Computed values

The (11-20) surface of La3N2S [P-3m1] (5.7 Å film) was studied in DFT (r2SCAN), where its DOS near E$_{F}$ (about ±0.2 eV) equals 0.538 states/eV per atom.

Within hybrid DFT (HSE06), a Mg$_{In}$ center (site 6 of 8) in ordered InAs$_{0.5}$Sb$_{0.5}$ [Cm, #8] (1 in 24) (remark: doubtful: the cell isn't fully relaxed) is found to have a calculated ε(lowest unoccupied) − ε(highest occupied) of 0.000 eV.

A Va$_{Al}$ (q = 0) center in AgAl [Pmmn, #59] (32-atom cell) was studied in v2-sregTM, where its DOS near E$_{F}$ (about ±0.4 eV) equals 0.273 states/eV per atom.

Ba$_{4}$PdZn$_{3}$ [Pmm2, #25] was studied in hybrid DFT (HSE06), where its DOS near E$_{F}$ (about ±0.4 eV) equals 0.703 states/eV per atom.

Within DFT-PBEsol, a (100)-oriented BaMgAsF surface [P4/nmm, #129] (13.1 Å film) is found to have an ionization potential of 3.81 eV.

The (101) surface of WSi [P4/nmm] (11.0 Å film) was studied in rev-vdW-DF2, where its workfunction equals 4.95 eV.

A Mo$_{Al}$ center in AlB$_{2}$ [P6/mmm, #191] (1 in 24) was studied in optPBE-vdW (remark: doubtful), where its substitutional energy equals -0.83 eV.

Within r2SCAN+SOC, a neutral Ag-on-Sb antisite (site 1 of 2) in AgSbTe2 [P-3m1] (36-atom cell) is found to have a DOS near E$_{F}$ (about ±0.4 eV) of 0.423 states/eV per atom.

Within AM05, Ta$_{2}$WB$_{2}$ [P4/mbm, #127] (remark: doubtful: it includes the strain energy of another functional's geometry) is found to have an enthalpy of formation of -0.77 eV atom⁻¹.

The (001) surface of LaIrIn4 [Pmma] (14.9 Å film) was studied in vdW-DF-C09, where its DOS near E$_{F}$ (about ±0.2 eV) equals 0.422 states/eV per atom.

Within r2SCAN+rVV10, the (100) surface of ReCr2O6 [P42/mnm] (9.0 Å film) is found to have a workfunction of 5.78 eV.

Cu4Hg2Sn2Te7I [P1] (middle pair) was studied in DFT (r2SCAN), where its shortest I–I distance equals 4.718 Å.

Hf$_{3}$Sn$_{2}$S$_{3}$Se$_{7}$ [P3m1, #156] was studied in optB88-vdW, where its calculated widest gap in the density of states around E$_{F}$ equals 0.534 eV and its calculated ε(lowest unoccupied) − ε(highest occupied) equals 0.534 eV.

Within HSE12, a (11$\bar{2}$0)-oriented KBiTe$_{2}$ surface [R$\bar{3}$m, #166] (4.5 Å film) is found to have an electron affinity of 2.54 eV.

Within DFT (r2SCAN), a (11$\bar{2}$0)-oriented LaPdAuIn surface [R3m, #160] (7.1 Å film) is found to have a workfunction of 3.16 eV.

Within DFT-PBEsol, a Va$_{Zr}$ (q = 0) center in ordered Hf$_{1.5}$Zr$_{0.5}$CTe [P3m1, #156] (32-atom cell) is found to have a DOS near E$_{F}$ (about ±0.4 eV) of 0.278 states/eV per atom.

Within DFT-PBEsol, a slab cut parallel to the (0001) plane of Sc$_{4}$Ir$_{2}$Si (about 15 Å thick (on the ordered crystal's own axes), with Ti for the outermost Sc) is found to have a workfunction of 3.22 eV.

Within DFT (r2SCAN), PdIn [Pm$\bar{3}$m, #221] is found to have a cell parameter a of 3.266 Å, a ρ of 10.54 g cm⁻³, an average nearest-neighbor distance of 2.829 Å and an average bond length from Pd to its 8 closest atoms of 2.829 Å. In experiments on PdIn (Pm-3m), a = 3.243 Å.

a (100)-oriented SrPdZnGe$_{2}$ surface [I$\bar{4}$m2, #119] (8.5 Å film) was studied in DFT-PBEsol, where its workfunction equals 3.85 eV.

Nb substituting for Al in τ-MnAl [P4/mmm] (25% Nb) was studied in r2SCAN+SOC, where its DOS near E$_{F}$ (about ±0.4 eV) equals 0.515 states/eV per atom, its total magnetic moment per cell equals 12.01 Bohr magnetons, its largest atomic spin magnetic moment equals 3.386 Bohr magnetons and its largest orbital moment magnitude on any atom equals 0.009 Bohr magnetons.

The (100) surface of CoNiInSb [P21] (9.7 Å film) was studied in PBEsol+DMFT, where its largest long-lived d-shell local moment in the paramagnetic state equals 0.456 Bohr magnetons, its largest instantaneous d-electron local moment equals 1.450 Bohr magnetons and its QP mass enhancement equals 1.656.

A Va$_{Ge}$ (q = 0) center in GaGe$_{2}$Sb [I$\bar{4}$2d, #122] (32-atom cell, from the pure elements) was studied in SevenNet-0 (machine-learned potential), where its formation enthalpy equals 0.79 eV.

V$_{3}$N$_{2}$ [R$\bar{3}$c, #167] was studied in PET-OMAD-S (machine-learned potential), where its bulk elastic modulus equals 270 GPa.

Within PET-MAD-S 1.6 (machine-learned potential), a neutral Ag vacancy in AgSn4 [C2/m] (30-atom cell, Sn-rich) is found to have a formation enthalpy of 1.02 eV.